First-principles data

Experiment gives SiC (cubic, F-43m) a smallest direct gap of 6.0 eV (300 K). According to DFT-PBE, 24R-silicon carbide has a theoretical direct band gap of 2.829 eV.

At the DFT-HSE06 level, ordered Hf0.5Zr0.25Ti0.25O2 in #21 shows a theoretical direct band gap of 4.639 eV.

According to rev-vdW-DF2, In2B3N5 in #42 (under 0.5 GPa) has a theoretical direct band gap of 2.475 eV.

At the DFT-PBE level, a nanosheet of ZrSeTe (biaxially strained in plane by +3%) shows a theoretical direct band gap of 0.530 eV.

In experiments on LaAlO3 (R-3c), the band gap is 5.6 eV (single crystal, optical measurement). At the DFT-r2SCAN level, cubic perovskite LAO shows a theoretical direct band gap of 4.019 eV.

In the lab, GeO2 (rutile, P42/mnm) shows a band gap of 4.68 eV. According to PBE0, germania in #141 has a theoretical direct band gap of 5.625 eV.

According to GW (G0W0@PBE), YNaAsBr in #160 (under 2 GPa) has a theoretical direct band gap of 2.940 eV.

According to DFT-r2SCAN, ordered PbZnSe0.5Te1.5 in #160 has a theoretical direct band gap of 1.407 eV.